[PBE] Al2InN3 (P-3m1) (remark: without LO-TO splitting): highest phonon wavenumber at q = 0 (without LO–TO splitting) = 683 cm⁻¹
[SevenNet-0+D3(BJ) (machine-learned potential)] KNbO₃ (Pm3̄m), (110) in-plane biaxial strain of -2.25%, no out-of-plane cell relaxation: E_strain = 18.52 meV atom⁻¹, avg. in-plane stress (+ = tension) = -10.65 GPa
[PBE] Ge₄S₂SeTe, freestanding sheet: directionally averaged hole effective mass (harmonic mean) = 0.397 mₑ
[PBEsol] AcCl3 (P63/m): εs = 8.1
[r²SCAN] alpha-Sn (Fd3̄m): incompressibility = 44 GPa [lab value: bulk modulus = 43 GPa (diamond cubic (alpha))]
[PBEsol] sinoite (Si₂N₂O), -2% biaxial strain parallel to (010): lowest zone-center optical phonon frequency (negative if imaginary) = 191.4 cm⁻¹
[MACE-MPA-0+D3(BJ) (machine-learned potential)] Zn₂SnGeO₆ (R3), +1.5% biaxial strain parallel to (101̄0): V/N = 10.8 Å³/atom
[HSE06] CO₂ (R32): computed band gap Eg = 8.04 eV
[MACE-MPA-0 (machine-learned potential)] AuInFe4Se8 (F-43m) (remark: without LO-TO splitting): highest phonon wavenumber at q = 0 (without LO–TO splitting) = 196 cm⁻¹
[PBEsol] Ir₃Co (Cmmm): net spin moment = 0.00 μ_B/atom
[PBE+U] Rb4K2Co2O5 (C2/m): V/N = 21.9 Å³/atom
[PBEsol+D3] SrPbPI, freestanding sheet: computed band gap Eg = 1.23 eV
[MACE-MPA-0 (machine-learned potential)] NbZr₂TiO₈ (C222): V/N = 13.8 Å³/atom
[PBE] HfZrGeSiO₈ (I4̄), -0.8% biaxial strain parallel to (001): average electron effective mass = 1.62 mₑ
[RPBE] CsCl-type MnZn, +1.6% biaxial strain parallel to (001): V/N = 14.5 Å³/atom [lab value: unstrained MnZn (Pm-3m): volume = 14.47 Å³/atom (diffraction)]
[WC] In₃ScO₆ (R3): computed band gap Eg = 2.11 eV